Formula, Space group, System, Functional, Result, lab value
Bi₃Mg₄K, R-3m, -, r²SCAN+D3(BJ), volume 31.3 Å³ per atom, -
SnBaS₂, Pm, -, r2SCAN meta-GGA, lattice constant a 4.411 Å; lattice constant b 4.361 Å; lattice constant c 6.136 Å; density 4.663 g/cm³; mean distance to the nearest neighbour 2.696 Å; β of the conventional cell 105.0 °, SnBaS2 (orthorhombic): density 4.612 g/cm³ (calculated from X-ray cell)
SrCO3, R3m, -0.75% biaxial strain in the (11-20) plane, mBJ, calculated smallest direct gap 7.160 eV, -
Al₂Zn₂Ca, Fmmm, -, DFT (PBEsol), lattice constant a 5.766 Å; lattice constant b 5.769 Å; lattice constant c 11.24 Å; density 3.995 g/cm³; mean distance to the nearest neighbour 2.635 Å; mean distance from Al to its 8 nearest neighbours 2.735 Å, -
8H-ZnS, P63mc, -, r²SCAN+D3(BJ), volume 19.3 Å³ per atom, "volume 19.71 Å³/atom (8-layer polytype, diffraction)"
IrPd₂Mo, Cmcm, -, r²SCAN+SOC, density of states within about 0.4 eV of the Fermi level 0.782 states/eV per atom; energy of mixing from MoIr3 and MoPd3 in the P63/mmc structure 43.83 meV/atom, -
Sr₃BaCl₄Br₄, I4mm, -, r2SCAN meta-GGA, volume 32.3 Å³ per atom, -
Ga₃InPSb₃, Amm2, -, DFT (PBEsol), energy of formation -0.07 eV per atom, -